First-principles data

Within rVV10, tetragonal HgSnSeTe (P4/mmm) is found to have a cell volume per atom of 29.2 Å³ per atom. In experiments on TiCo (Pm-3m), the bulk modulus is 154 GPa. B2 TiCo was studied in PET-OMat-S (machine-learned potential), where its K$_0$ equals 146 GPa. Within RPA@r²SCAN, orthorhombic HfSi$_3$C$_4$ (Amm2) is found to have an E$_f$ of -0.11 eV atom⁻¹. Within GGA-PBEsol, orthorhombic Mn$_3$Fe$_3$Ga$_2$ (Pmmm) (remark: doubtful) is found to have a k at 589 nm of 3.883 and a k at 193 nm of 1.946. trigonal Sc$_2$GaF$_9$ (P$\bar{3}$m1) (under uniaxial strain of -2.4% in the [0001] direction) was studied in r²SCAN, where its cell volume per atom equals 15.3 Å³ per atom. Within GGA-PBEsol, orthorhombic Na$_3$NbS$_2$Se$_2$ (Cmm2) is found to have a conduction-band effective mass of 2.27 m_0. Within GFN1-xTB (tight binding), monoclinic WTiSSe$_3$ (C2/m) (pressure: 2 GPa) is found to have a density of states N(E) averaged over approximately E$_F$ ± 0.4 eV of 0.771 states/eV per atom. Within HSE, monoclinic La$_3$Rh$_2$ZnGa$_2$ (Cm) is found to have a density of states N(E) averaged over approximately E$_F$ ± 0.4 eV of 0.605 states/eV per atom. monoclinic RbLiH$_2$Br$_2$Cl$_2$ (C2) (under uniaxial strain of +1.2% in the [010] direction) was studied in HSE, where its calculated bandgap equals 5.66 eV. Within GGA-PBEsol, Cu5Si (C2/m) is found to have a density of states N(E) averaged over approximately E$_F$ ± 0.2 eV of 0.289 states/eV per atom. Within LAK, orthorhombic SrAu$_2$Ga$_2$ (Fddd) is found to have a density of states N(E) averaged over approximately E$_F$ ± 0.2 eV of 0.444 states/eV per atom. In the lab, Sr2IrO4 (single-layer Ruddlesden-Popper, tetragonal, I41/acd) shows an ordered moment of 0.29 μB (for Ir, neutron powder diffraction). Within SCAN+rVV10, Sr2IrO4 (P2/m) is found to have a highest spin moment of any atom of 0.583 μ_B.